Calculated properties

| Crystal | Space group | Case | measured | Functional | Result |
|---|---|---|---|---|---|
| ordered Sn0.5Si0.5C3 | Amm2 | +2% uniaxial deformation along [010] | - | r2SCAN+rVV10 | total energy per atom referenced to zero strain 0.352 meV atom⁻¹; σ (uniaxial, tension positive) 0.467 GPa |
| CsBiSSe | R3m | - | - | HSE06 | calculated band-gap energy 1.74 eV |
| MgH12TeO9 | R3 | - | - | PBEsol | Hill shear modulus 18.65 GPa; polycrystalline Young's modulus (Hill) 48.37 GPa; elastic tensor component C11 87.88 GPa; elastic tensor component C12 42.57 GPa; elastic tensor component C13 15.13 GPa |
| ordered Ca2AsBr0.5I0.5 | R-3m | - | - | r2SCAN+rVV10 | volume 29.3 A^3/atom |
| TiVSnS6 | R3 | - | - | r2SCAN+rVV10 | cell length a 6.087 Å; c lattice constant 17.05 Å; D_calc 3.732 g/cm^3; nearest-neighbor distance averaged over all atoms 2.346 Å |
| ordered Hf0.25Ti0.25Zr0.5S2 | C2 | - | - | optB88-vdW | volume 21.9 A^3/atom |
| HgCoC4N4Se4 | I-4 | (001) in-plane biaxial strain of +0.8% | unstrained HgCoC4N4Se4 (I-4): volume 21.00 Å³/atom (213 K, diffraction) | HSE06 | volume 24.8 A^3/atom |
| Fe-Cu-Ni compound FeCu3Ni3 | R3m | - | - | r2SCAN | net magnetic moment μ 0.65 μ_B/atom |
| CuAl2-type dimolybdenum boride | - | +0.5% uniaxial deformation along [001] | - | LDA | density of states N(E) averaged over approximately EF ± 0.2 eV 0.715 states/eV per atom |
| vanadium(V) oxide | P-1 | - | V2O5 (Pmmn): refractive index 2.42 | G0W0+BSE | Eb^exc of the direct-exciton ground state 1.203 eV; optical gap (lowest bright exciton) 3.429 eV; index of refraction n at a wavelength of 589 nm accounting for electron-hole attraction 2.309 |
| rutile tin dioxide | - | biaxially strained by -2.25% in the (100) plane, cell otherwise fixed | - | MACE-MPA-0 (machine-learned potential) | total energy per atom referenced to zero strain 17.34 meV atom⁻¹; mean biaxial stress (tension positive) -10.26 GPa |
| Fe-Pd-Pt compound Fe3Pd3Pt2 | Pmmm | - | - | PBEsol | D_calc 13.29 g/cm^3; nearest-neighbor distance averaged over all atoms 2.645 Å; cell length a 3.802 Å; cell parameter along the b axis 3.821 Å; c lattice constant 7.541 Å; mean bond length between the Pt site and its 12 nearest neighbours 2.686 Å |